First-principles data

r2SCAN run on InCu2LaO5 (space group P1, No. 1) finished: magnetization M = 0.00 μB per atom
r2SCAN run on Th4NiN4 (space group I4/mmm, No. 139), (112) slab, spin polarization neglected finished: surface formation energy = 1.46 J/m^2
r²SCAN+U run on Ni3SiO5 (space group R-3m, No. 166) finished: maximum local moment m_max = 1.80 μB, volume magnetization μ0M = 0.00 T, FM stabilisation energy against the most favourable competing order = -37 meV per magnetic atom
r2SCAN run on NbLi3O4 (space group C2/m, No. 12) finished: E_f = -2.61 eV atom⁻¹
HSE06 run on SnSiSe3 (space group Ibam) finished: calculated minimum direct energy gap = 0.57 eV, calculated band-gap energy (incl. SOC) = 0.36 eV
r2SCAN run on WRuCu2O6 (space group R-3, No. 148) finished: maximum local moment m_max = 0.89 μB, volume magnetization μ0M = 0.22 T, magnitude of the spin polarization at the Fermi level = 100 %, FM stabilisation energy against the most favourable competing order = 65 meV per magnetic atom
r2SCAN run on Pd7Li (space group Fm-3m, No. 225) finished: E_f = -0.16 eV atom⁻¹
r2SCAN run on PON (space group I2_12_12_1, No. 24) finished: E_f = -1.28 eV atom⁻¹ [expt.: PON (alloy, I-42d): formation enthalpy = -371.7 kJ/mol (298 K, high-temperature solution calorimetry in sodium molybdate melt)]
r²SCANh run on BaB5O7N (space group P2_1, No. 4) finished: calculated energy gap = 8.38 eV
r2SCAN run on NiFeMn2B4 (space group Pmma, No. 51) finished: incompressibility = 229 GPa
HSE06 run on Fe3GaO6 (space group Pna21) finished: maximum local moment m_max = 3.93 μB, volume magnetization μ0M = 0.00 T, FM stabilisation energy against the most favourable competing order = -196 meV per magnetic atom
r2SCAN run on Sc5C3As (space group Pnnm, No. 58) finished: E_f = -0.84 eV atom⁻¹
r²SCAN+rVV10 run on V2RuO7 (space group P2_1/c, No. 14) finished: maximum local moment m_max = 0.85 μB, volume magnetization μ0M = 0.00 T, FM stabilisation energy against the most favourable competing order = -65 meV per magnetic atom
r²SCAN+rVV10 run on MoSiO5 (space group Pnma) finished: E_f = -2.44 eV atom⁻¹
r2SCAN run on Sn2Ru4VLu (space group P4/mmm, No. 123) finished: magnetization M = 0.00 μB per atom
r²SCAN+rVV10 run on BiMg3As2P (space group Pmmm, No. 47) finished: calculated energy gap = 0.00 eV
PET-MAD, harmonic, on a structure that the potential relaxed and DFT didn't run on SnCuCaS2 (space group Pm, No. 6) finished: wavenumber of the lowest-lying q = 0 optical phonon computed with an ML potential (negative for an unstable mode) = 5 cm^-1, ML-potential frequency of the top Gamma-point phonon excluding the LO shift = 345 cm^-1, phonon ω_min over cell-doubling q (ML potential, < 0 if imaginary) = 2 cm^-1, MLIP minimum phonon frequency ω_min (negative if imaginary, otherwise 0) = 0 cm^-1, maximum phonon frequency (machine-learning potential) = 345 cm^-1, ⟨ωph⟩ (ML potential) = 163 cm^-1
r²SCAN+rVV10 run on PtMgLa2Se5 (space group Cc, No. 9) finished: E_f = -1.67 eV atom⁻¹
r²SCAN+rVV10 run on Sc2TiSnO6 (space group P21/m) finished: density = 4.34 g cm⁻³, formation energy ΔEcp relative to the most competing phases = 73 meV/atom, cohesive energy (E_coh) = 6.58 eV atom⁻¹
r2SCAN run on LiLuScTaO6 (space group Pc) finished: V/N = 12.2 Å^3/atom
r²SCAN+rVV10 run on Pd2S (space group I4_1/amd, No. 141) finished: V/N = 16.5 Å^3/atom
r2SCAN run on Ga4Ge3 (space group C2/m, No. 12) finished: density = 5.59 g cm⁻³, formation energy ΔEcp relative to the most competing phases = 57 meV/atom, cohesive energy (E_coh) = 3.23 eV atom⁻¹, total DOS at the Fermi energy = 0.18 per eV per atom
r²SCAN+rVV10 run on In4Cd3Se9 (space group C2, No. 5), (20-3) slab finished: surface formation energy = 0.59 J/m^2
r²SCAN+rVV10 run on SrPrCuSe3 (space group Pnma) finished: V/N = 25.6 Å^3/atom
r2SCAN run on AlRhCa (space group Cmcm, No. 63) finished: density = 4.70 g cm⁻³, cohesive energy (E_coh) = 4.44 eV atom⁻¹, total DOS at the Fermi energy = 0.478 per eV per atom
HSE06 run on Na2ZnBe2O4 (space group Cm) finished: calculated minimum direct energy gap = 3.11 eV
r²SCAN+rVV10 run on InP finished: modulus of rigidity (G) = 34 GPa, E = 88 GPa [expt.: shear modulus = 36.5 GPa (zincblende, isotropic polycrystal average), Young's modulus = 86 GPa]
r2SCAN run on Sc11TiCo7B16 (space group P6/mmm) (remark: the magnetic order is undecided) finished: maximum local moment m_max = 1.66 μB, volume magnetization μ0M = 0.29 T, magnitude of the spin polarization at the Fermi level = 6 %, FM stabilisation energy against the most favourable competing order = 1 meV per magnetic atom
r²SCAN+U run on RuNi2Li3O6 (space group Fddd, No. 70), (001) slab finished: surface formation energy = 1.36 J/m^2
r2SCAN run on SrIn2GeO6 (space group Ibca) finished: E_f = -2.12 eV atom⁻¹
r²SCAN+rVV10 run on CrAlScFeTe6 (space group P2_1/c, No. 14) finished: magnetization M = 0.00 μB per atom
r²SCAN+U run on Cu2NiF8 (space group P2/c) finished: incompressibility = 87 GPa